Simulation summary

According to DFT-PBE, the (11-20) surface of SnP [P-3m1, no. 164] (4.2 Å thin film) has an E<sub>vac</sub> − E<sub>VBM</sub> of 4.5 eV.
According to optB88-vdW, the (10-11) surface of hexagonal close-packed Rh (10.4 Å thin film) (remark: doubtful: it includes the strain energy of another functional's geometry) has a surface energy per unit area of 2.4 J/m^2.
At the DFT (LDA) level, a 2D slab of monoclinic GaTe (1 monolayer) shows an E<sub>vac</sub> − E<sub>VBM</sub> of 5.2 eV. When GaTe (C2/m) is measured, the ionisation energy is 4.95 eV.
According to DFT (LDA), CuZr<sub>2</sub>Sb<sub>3</sub> [P-4m2, no. 115] has an average volume per atom of 21 Å3/atom. Measurements on it find a volume of 22.51 Å³/atom (diffraction).
According to DFT-PBE, a neutral Si-on-Pt antisite defect (Si<sub>Pt</sub>) in PtPd<sub>5</sub>Si<sub>3</sub> [Amm2, no. 38] (36-atom supercell, elemental reference states) has a ΔE<sub>f</sub> of 2.1 eV.
According to DFT-HSE06, the (110) surface of rock-salt MgSe (9.7 Å thin film) has a computed minimum direct energy gap of 1.607 eV. Experimentally, bulk MgSe (zinc blende, F-43m) has a band gap of 4.05 eV (300 K).
At the DFT-HSE06 level, InS [P6<sub>3</sub>/mmc, no. 194] shows a computed bandgap of 1.7 eV. As measured, InS (orthorhombic, Pnnm) has a band gap of 2.07 eV (4.2 K).
At the DFT-r2SCAN level, the (001) surface of Fe [Fm-3m, no. 225] (6.8 Å thin film) (remark: doubtful) shows a computed bandgap of 0.0 eV. Measurements on bulk Fe (Im-3m) find a band gap of 0 eV (a metal, no gap).
According to DFT-HSE06, the (100) surface of Hg<sub>2</sub>ZnTeS<sub>2</sub> [Imm2, no. 44] (6.4 Å thin film) has an E<sub>vac</sub> − E<sub>VBM</sub> of 6.1 eV.
According to DFT (LDA), the (100) surface of VO<sub>2</sub>(R) (9.2 Å thin film) has a work function of 6.0 eV. Experiment gives VO2 (P21/c) a work function of 4.81 eV.
At the DFT-PBEsol level, Ti<sub>2</sub>SiGe [C2/m, no. 12] shows a formation energy from the elements of -0.6 eV/atom.
According to PET-MAD-S 1.6 (machine-learned potential), the (010) surface of In<sub>5</sub>P<sub>3</sub>As<sub>2</sub> [Cm, no. 8] (4.3 Å thin film) has a surface energy per unit area of 0.5 J/m^2.
At the BLYP level, Cu<sub>3</sub>Ru [Pm-3m, no. 221] shows a computed bandgap of 0.0 eV.
According to DFT-r2SCAN, P incorporated on the S sublattice (P<sub>S</sub>) (next to 2 Cd and 2 Zn) in Cd<sub>2</sub>ZnS<sub>3</sub> [Imm2, no. 44] (substituted fraction x = 1/15) has a computed largest eigenvalue gap in the neighborhood of the Fermi level of 1.230 eV and a computed energy gap between occupied and unoccupied states of 0.089 eV.
According to HSE06@PBE, MgCdAl<sub>2</sub>Ga<sub>2</sub>O<sub>8</sub> [Imm2, no. 44] has a computed bandgap of 4.4 eV.
According to revTPSS, the (10-11) surface of Li<sub>2</sub>SnN<sub>2</sub> [P-3m1, no. 164] (10.1 Å thin film) (remark: doubtful: it includes the strain energy of another functional's geometry) has a surface energy per unit area of 0.9 J/m^2.
At the DFT-PBEsol level, Ta<sub>4</sub>Nb<sub>2</sub>CN<sub>5</sub> [Pm, no. 6] shows a computed bandgap of 0.0 eV.
At the LDA (VWN) level, a sheet of Sb2Te3 [R-3m] (1 layer) shows a computed minimum direct energy gap of 0.931 eV.
According to PET-MAD-S 1.6 (machine-learned potential), a neutral Se-on-W antisite in NbWS3Se [P3m1] (24-atom cell, from the pure elements) (remark: doubtful: it includes the strain energy of another functional's geometry) has a ΔE<sub>f</sub> of 5.5 eV.
According to DFT-PBEsol, ZnAlCrS<sub>4</sub> [Imma, no. 74] (remark: doubtful: it includes the strain energy of another functional's geometry) has an E<sub>mix</sub> (ref. ZnCr<sub>2</sub>S<sub>4</sub> and ZnAl<sub>2</sub>S<sub>4</sub>, both I41/amd) of -3.725 meV atom⁻¹.
According to DFT-PBEsol, a neutral Nb monovacancy (V<sub>Nb</sub>) (site 2 of 3) in TaNbP<sub>2</sub> [Cm, no. 8] (36-atom supercell) has a computed energy gap between occupied and unoccupied states of 0.000 eV.
At the DFT-PBE level, Mg<sub>4</sub>Zn<sub>3</sub>O<sub>7</sub> [R3m, no. 160] shows a unit cell dimension a of 3.033 Å and a unit-cell parameter c of 51.91 Å.
According to DFT-PBE, the (110) surface of zinc-blende InBi (7.1 Å thin film) (remark: doubtful: it includes the strain energy of another functional's geometry) has a surface energy per unit area of 0.3 J/m^2.
At the HSE06@PBE level, the (0001) surface of alpha-quartz GeO<sub>2</sub> [P3<sub>1</sub>21, no. 152] (9.4 Å thin film) shows a computed minimum direct energy gap of 4.925 eV. Experiment gives bulk GeO2 (hexagonal, quartz type, P3121) a band gap of 6.6 eV.
At the DFT-PBE level, the (110) surface of chalcopyrite CuAlS<sub>2</sub> [I-42d, no. 122] (5.7 Å thin film) shows an electron affinity χ of 4.6 eV.
At the DFT-PBE level, the (010) surface of Hg<sub>3</sub>O<sub>2</sub>Cl<sub>2</sub> [P2<sub>1</sub>/c, no. 14] (10.6 Å thin film) (remark: doubtful: the cells may differ in a second way, such as a distortion that only some of them made, so their differences needn't come from the stated change) shows an electron affinity χ of 5.2 eV.
According to DFT-PBE, the (11-20) surface of In<sub>3</sub>GaAlAs<sub>5</sub> [R3m, no. 160] (4.2 Å thin film) has an electron affinity χ of 3.4 eV.
At the DFT-PBE level, the (100) surface of NbW<sub>2</sub> [I4/mmm, no. 139] (4.8 Å thin film) shows a density of states within about 0.2 eV of the Fermi energy of 1.593 states/eV per atom.
At the HSE06+D3(BJ) level, Cu<sub>2</sub>ZnSnS<sub>4</sub> [I-4, no. 82] shows a computed bandgap of 1.3 eV.
At the DFT (LDA) level, Ag incorporated on the Mg sublattice (Ag<sub>Mg</sub>) (site 1 of 2) in MgZnTe<sub>2</sub> [Cm, no. 8] (with 12.5% silver) shows a computed largest eigenvalue gap in the neighborhood of the Fermi level of 1.243 eV and a computed energy gap between occupied and unoccupied states of 0.000 eV.
According to DFT-PBEsol, Tl incorporated on the Cs sublattice (Tl<sub>Cs</sub>) in elpasolite Cs<sub>2</sub>LiYCl<sub>6</sub> [Fm-3m, no. 225] (substituted fraction x = 1/8) has a computed largest eigenvalue gap in the neighborhood of the Fermi level of 4.838 eV and a computed energy gap between occupied and unoccupied states of 4.838 eV. Experimentally, undoped Cs2LiYCl6 (Fm-3m) has a band gap of 7.5 eV (estimate from optical spectroscopy).
According to DFT-PBE, the (100) surface of BiNbTe4 [Pmn21] (5.7 Å film) (remark: doubtful: it includes the strain energy of another functional's geometry) has a surface energy per unit area of 0.3 J/m^2.